We ran PBEsol on a (110)-oriented surface of Sc3AuAl2 [No. 123] (4.8 Å slab) and found that its electronic DOS in a window of about ±0.2 eV centered on the Fermi energy is 1.193 states/eV per atom.

We ran HSE06 on MgCdHg2Se4 [No. 99] and found that its computed E_g is 0.0 eV.

When a freestanding sheet of MoSeTe [No. 186] (2 layers thick) is calculated with LDA (remark: doubtful), the CBM depth below vacuum is 5.0 eV.

When a neutral copper-on-rhodium antisite in YRh3Cu2 [No. 191] (36-atom supercell, referenced to the pure elements) is calculated with PBEsol, the formation energy is -0.2 eV.

When a neutral missing indium atom (site 1 of 2) in ScIn2Al2N5 [No. 8] (30 atoms/cell) is calculated with HSE06, the computed largest gap near E_F is 3.117 eV and the computed HOMO-LUMO gap is 0.000 eV.

When NaNpCO5 [No. 31] is calculated with PBEsol, the volume per atom is 14 Å³ per atom. Measurements on NaNpCO5 (Pmn21) find a volume of 14.16 Å³/atom (diffraction).

We ran r2SCAN on Ca substituting for V in B2 VRu [Pm-3m] (1 in 16) and found that its energy of substitution is 1.5 eV.

When a (100)-oriented surface of HfIrGe [No. 62] (12.9 Å slab) is calculated with LDA, the electronic DOS in a window of about ±0.2 eV centered on the Fermi energy is 0.445 states/eV per atom.

We ran HSE06 on a (100)-oriented surface of In4AlAs5 [No. 82] (9.5 Å slab) and found that its ionisation energy is 4.9 eV.

We ran PBEsol on a (110) thin film of Fe2CuAl3 (~8 Å thick, outermost Cu replaced by Au) and found that its magnetic moment per atom is 0.3 μ_B/atom.

We ran AM05 on Y16Sc3Al5O36 [No. 1] and found that its computed E_g is 4.0 eV.

We ran LDA on a nitrogen atom occupying an oxygen lattice site (site 6 of 7) in PbZr3O7 [No. 11] (substituted fraction x = 1/28) (remark: doubtful: it includes the strain energy of another functional's geometry) and found that its energy of substitution is 4.9 eV.

We ran PET-OMat-S (machine-learned potential) on a neutral magnesium-on-copper antisite in MgScNiCu [No. 216] (32-atom supercell, referenced to the pure elements) and found that its formation energy is 0.8 eV.

We ran HSE06 on As substituting for Ge in Hf3Ru4Ge [Pmmm] (1 in 4) and found that its electronic DOS in a window of about ±0.4 eV centered on the Fermi energy is 0.185 states/eV per atom.

We ran r2SCAN+D3(BJ) on a (010)-oriented surface of BaIrO5 [No. 2] (11.6 Å slab) and found that its work function Φ is 5.1 eV.

When a neutral missing silicon atom (site 2 of 11) in Ge3Si11 [No. 8] (supercell of 28 atoms, under silicon-rich conditions) is calculated with vdW-DF3-opt1 (remark: doubtful: it includes the strain energy of another functional's geometry), the formation energy is 3.4 eV.